Task: estimate the DFT-PBEsol result for the Ti-Hg-Sn compound Ti₂HgSn (space group No. 47).
Answer: lowest optical phonon at the zone centre (negative if imaginary) 76.34 cm⁻¹

Task: estimate the DFT-PBEsol result for Zn on the Ga site in hafnium gallium antimonide (Hf₂GaSb₃) (space group No. 115) (substituted fraction x = 1/4).
Answer: lattice constant a 3.880 Å, lattice constant c 8.572 Å, mean distance from the doped site to its 8 nearest neighbours 2.852 Å and change in volume per atom -0.115 %

Task: estimate the DFT-PBEsol result for the (11-20) surface of Ga2Al2As3Sb (space group R3m) (8.2 Å film).
Answer: surface energy 0.66 J/m2

Q: What does DFT-PBE give for Pb substituting for Li (site 1 of 2) in Li2TaNbO6 (space group R3) (1 in 8)?
A: The substitution energy is 3.98 eV.

Q: What does rSCAN give for silver palladium oxide (Ag₂PdO₂) (space group No. 12)?
A: The computed widest gap near the Fermi level is 0.204 eV and the computed gap between filled and empty levels is 0.204 eV.

Q: What does DFT-PBEsol give for Mg on the Li site in sodium lithium niobium oxide (NaLiNb₂O₆) (space group No. 146) (substituted fraction x = 1/4)?
A: The lattice constant a is 5.333 Å, the lattice constant c is 13.79 Å, the mean distance from the doped site to its 6 nearest neighbours is 2.152 Å and the change in volume per atom is -0.197 %.

Task: estimate the DFT-PBEsol result for the (11-20) surface of RuIr (space group R-3m) (5.4 Å film).
Answer: density of states within about 0.2 eV of the Fermi level 1.217 states/eV per atom

Task: estimate the BLYP result for the (11-20) surface of rhombohedral Al4C3 (space group R-3m) (8.3 Å film) (remark: doubtful: it includes the strain energy of another functional's geometry).
Answer: surface energy 1.63 J/m2

Q: What does DFT-PBEsol give for Ni on the Zn site (site 1 of 2) in magnesium zinc oxide (MgZn₂O₃) (space group No. 186) (substituted fraction x = 1/12)?
A: The net spin moment of the cell is 2.04 μB and the largest spin moment on one atom is 1.528 μB.

Task: estimate the PBE+D3(BJ) result for a neutral W vacancy defect (site 1 of 4) in WSTe (space group No. 156) (supercell size: 36 atoms).
Answer: density of states within about 0.4 eV of the Fermi level 0.232 states/eV per atom

Q: What does PBEsol+D3 give for Al₆As₃PSb₂ (space group No. 5) (remark: doubtful: it includes the strain energy of another functional's geometry)?
A: The energy of mixing from Al3As2Sb and Al3P2Sb in the I-4m2 structure is 1.595 meV/atom.

As measured, unstrained Ta2O5 (Amm2) has a band gap of 4.0 eV (powder, diffuse reflectance).
Q: What does DFT-PBE give for Ta2O5 (space group Cmmm) (under +1.5% of biaxial strain in the (001) plane)?
A: The computed widest gap near the Fermi level is 2.184 eV and the computed gap between filled and empty levels is 2.184 eV.